HfSn2N4 (space group P21/m) (at 5 GPa) was studied in PBEsol, where its volume equals 15.0 Å^3/atom.
Within CHGNet 0.3.0 (machine-learned potential), ScAl₃O₆ (space group Cm) (+2.4% biaxial strain in the (100) plane) is found to have a volume of 10.8 Å^3/atom.
Within PBE, Sn2HfSiO8 (space group Cmm2) is found to have a volume of 11.5 Å^3/atom.
Within LDA, Al₃Ga₄As₇ (space group R3m) is found to have a volume of 22.3 Å^3/atom.
Within PBEsol, Ir₃Cu₅ (space group Cmm2) is found to have a volume of 12.7 Å^3/atom.
GeSi₃O₈ (space group C2/m) (+0.8% biaxial strain in the (001) plane) was studied in PET-OMat-S (machine-learned potential), where its volume equals 8.5 Å^3/atom.
Mg2SSe (space group P-4m2) (+0.8% uniaxial strain along [001]) was studied in PBE+D3(BJ), where its volume equals 24.0 Å^3/atom.
SrPbNb2O6 (space group I-42m) was studied in MACE-MPA-0 (machine-learned potential), where its volume equals 13.7 Å^3/atom.
Within r2SCAN+D3(BJ), CdSiN2 (space group P-6m2) is found to have a volume of 12.6 Å^3/atom.
Within PBE, CsLuF₄ (space group R3̄m) is found to have a volume of 18.5 Å^3/atom.
Within RPBE, Li₃SbO₄ (space group Pmn2₁) is found to have a volume of 12.8 Å^3/atom. Measurements on Li3SbO4 (P2/c) find a volume of 9.49 Å³/atom (293 K, diffraction).
Within PBEsol, TaP (space group P6₃/mmc) (at 7.5 GPa) is found to have a volume of 14.9 Å^3/atom.
Ba6AgIn (space group P-6m2) was studied in PBEsol, where its volume equals 40.7 Å^3/atom.
Ni₂Ge₃ (space group P3̄m1) was studied in PBE, where its volume equals 15.2 Å^3/atom.
WMoO6 (space group Cmm2) was studied in PBE, where its volume equals 14.4 Å^3/atom.
Within PBE+D3(BJ), AlTaTe₄ (space group P6̄m2) is found to have a volume of 25.8 Å^3/atom.
Within PET-OMat-S+D3(BJ) (machine-learned potential), HfZrS4 (space group P1) is found to have a volume of 21.7 Å^3/atom.
Within WC, GaInO₃ (space group R3c) (+3% biaxial strain in the (0001) plane) is found to have a volume of 11.6 Å^3/atom. In experiments on unstrained GaInO3 (P63/mmc), the volume is 11.42 Å³/atom (diffraction).
Within SCAN, stishovite (SiO₂) is found to have a volume of 7.8 Å^3/atom. Experimentally, SiO2 (P42/mnm) has a volume of 7.75 Å³/atom (diffraction).
ZrSi₃O₈ (space group P4̄m2) (+1.5% biaxial strain in the (001) plane) was studied in PBEsol, where its volume equals 20.2 Å^3/atom.
Within MACE-MPA-0+D3(BJ) (machine-learned potential), Ga₆Al₂NP₇ (space group Pm) (-0.8% biaxial strain in the (100) plane) is found to have a volume of 18.8 Å^3/atom.
TaNbCo4 (space group R-3m) (-3% uniaxial strain along [1-100]) was studied in PET-OMat-S (machine-learned potential), where its volume equals 12.5 Å^3/atom.
Within PBEsol, TaNbC₂ (space group P6̄m2) is found to have a volume of 11.3 Å^3/atom.
Within PBE, MoB₂ (space group P6₃/mmc) (+4.5% biaxial strain in the (11-20) plane) is found to have a volume of 10.2 Å^3/atom. Experiment gives unstrained MoB2 (P6/mmm) a volume of 8.36 Å³/atom (diffraction).
CsAuBr2Cl (space group Cm) (+2% biaxial strain in the (100) plane) was studied in PBEsol, where its volume equals 32.5 Å^3/atom.
Ti₄Co₇Ge₆ (space group Im3̄m) was studied in PBEsol, where its volume equals 12.7 Å^3/atom.
Within MACE-MPA-0 (machine-learned potential), CuGaS₂ (space group P6₃/mmc) is found to have a volume of 19.6 Å^3/atom. In the lab, CuGaS2 (I-42d) shows a volume of 18.75 Å³/atom (diffraction).
Within PBE+U, Sr4CuNiO6 (space group Cmcm) is found to have a volume of 15.1 Å^3/atom.
Within rev-vdW-DF2, VMoTe₄ (space group P6̄m2) is found to have a volume of 25.2 Å^3/atom.
Within LDA, TiPtSe₄ (space group P2/m) is found to have a volume of 20.5 Å^3/atom.
Within PBE+D3, NaCl-type SrO (remark: doubtful) is found to have a volume of 17.1 Å^3/atom. Experimentally, SrO (Fm-3m) has a volume of 17.18 Å³/atom (diffraction).
Within LDA, SnS2 (space group Fd-3m) is found to have a volume of 22.3 Å^3/atom.